Computed values

barite (BaSO₄) | BLYP (remark: of the electrons alone, at long wavelengths) | refractive index 1.65 | birefringence δ 0.0132 [experimental value: refractive index = 1.637 (barite, single crystal, at 589 nm), size of the birefringence = 0.012 (barytes, at 589 nm, gamma minus alpha)]
matlockite-type BiOCl | PBE0 | unit-cell edge length a 3.870 Å | lattice parameter c 7.909 Å [experimental value: a = 3.887, c = 7.354 Å (single crystal, single-crystal X-ray diffraction)]
zabuyelite (Li₂CO₃) | DFT (PBE) | formation energy from the elements -1.91 eV/atom [experimental value: formation enthalpy = -1215.9 kJ/mol (298 K)]
rhombohedral perovskite PrAlO₃ | HSE06+D3 | isotropic shear modulus 126 GPa | isotropic modulus of elasticity E 317 GPa | isotropic Poisson ratio ν 0.256 | elastic stiffness coefficient c11 382 GPa | elastic stiffness coefficient c12 151 GPa | elastic stiffness coefficient c13 109 GPa
wurtzite CdSe in P63mc | HSE06+D3 | εs 8.8 [experimental value: static permittivity = 10.6 (wurtzite, 300 K)]
Tl2Te3 in Cc | r²SCANh | calculated E_gap 1.05 eV [experimental value: Tl2Te3 (C2/c): band gap = 0.7 eV]
B2 YIr in Pm-3m | rev-vdW-DF2 | formation energy from the elements -0.83 eV/atom [experimental value: formation enthalpy = -132 kJ/mol (powder, direct synthesis calorimetry at 1473 K)]
HfGeO4 in I41/a | revTPSS | unit-cell edge length a 4.879 Å | lattice parameter c 10.515 Å [experimental value: a = 4.85, c = 10.5 Å (scheelite)]
Ba4B11O20F in Cmc21 | LAK | calculated minimum vertical gap between the valence and conduction bands 5.32 eV
rutile NiF2 in P42/mnm | PBE+U | bulk modulus B0 103 GPa [experimental value: bulk modulus = 119.75 GPa (298 K, isothermal)]
alpha-Ta₅Si₃ | PET-OMat (a learned potential that was trained on PBE), at its own relaxed structure and not DFT's | atomic volume 16.0 A^3/atom [experimental value: volume = 15.44 Å³/atom (diffraction)]
EuIrGe₃ in I4mm, tetragonal | r²SCAN+D4 | isotropic shear modulus 49.2 GPa | isotropic modulus of elasticity E 128 GPa | isotropic Poisson ratio ν 0.298 | elastic stiffness coefficient c11 181 GPa | elastic stiffness coefficient c12 53.5 GPa | elastic stiffness coefficient c13 75.4 GPa
titanite-type CaSi2O5 in C2/c | r²SCAN+D4 | isotropic shear modulus 73.7 GPa | isotropic modulus of elasticity E 195 GPa | isotropic Poisson ratio ν 0.323 | elastic stiffness coefficient c11 282 GPa | elastic stiffness coefficient c12 93.0 GPa | elastic stiffness coefficient c13 97.3 GPa
orthorhombic GdFeO₃ | r²SCAN0 | calculated E_gap 5.13 eV [experimental value: band gap = 2.21 eV (powder, UV-vis absorption)]
Re₂O₇ in P2₁2₁2₁, orthorhombic | r²SCAN+rVV10, corrected for spin-orbit coupling | calculated E_gap 3.06 eV
Na2WO4 in Fd-3m | revPBE+D3 | unit-cell edge length a 9.149 Å [experimental value: a = 9.108 Å (spinel)]
ZrS₃ in P2₁/m, monoclinic | r2SCAN meta-GGA | calculated E_gap 1.49 eV [experimental value: optical gap = 2.2 eV (ZrSe3 type, optical absorption)]
xenotime YbPO₄ | RPBE | unit-cell edge length a 7.045 Å | lattice parameter c 6.091 Å [experimental value: a = 6.816, c = 5.966 Å (tetragonal)]
cubic Laves phase YRh₂ | BEEF-vdW | unit-cell edge length a 7.583 Å [experimental value: a = 7.488 Å (C15 Cu2Mg type)]
cubic Laves phase NbCr₂ | revTPSS | magnetization M 0.00 μ_B/atom
CuF in F4̄3m, cubic | HSE06+D3 | formation energy from the elements -0.87 eV/atom
CeB₄ in P4/mbm, tetragonal | optB86b-vdW | Ce spin magnetic moment ms 0.00 μ_B
KBaB5O9 in P21/c | r2SCAN meta-GGA | calculated E_gap 5.62 eV
thenardite (Na2SO4) in Fddd, on the r2SCAN structure | r²SCAN with independent particles and HSE06's gap | optical permittivity ε_opt 2.29
chalcopyrite ZnSnP₂ | r²SCAN0 (remark: without LO-TO splitting) | highest optical phonon frequency at Γ 372 cm-1
zircon-type GdVO₄ | r²SCAN+D3 | atomic volume 13.6 A^3/atom [experimental value: volume = 13.63 Å³/atom (diffraction)]
calcite-type MgCO₃ | HSE06 hybrid DFT | calculated E_gap 7.19 eV
chalcocyanite (CuSO₄) | r²SCAN0 | formation energy from the elements -1.37 eV/atom [experimental value: formation enthalpy = -1.3298 eV/atom (298 K, anhydrous crystalline)]
α-SnSe, r2SCAN+rVV10 optimized structure | r²SCAN+rVV10 with independent particles and HSE06's gap | optical permittivity ε_opt 14.8 [experimental value: electronic permittivity = 16 (single crystal, along c, 295 K, far-infrared reflectance)]
cubic ZrC | MS2 | unit-cell edge length a 4.697 Å [experimental value: a = 4.692 Å (fcc)]
FeB-type HfSi in Pnma, orthorhombic | r²SCAN+rVV10 | formation energy from the elements -0.88 eV/atom [experimental value: formation enthalpy = -34 kcal/mol (298 K, listed as formation energy)]
TiAu₂ in I4/mmm, tetragonal | AM05 | magnetization M 0.00 μ_B/atom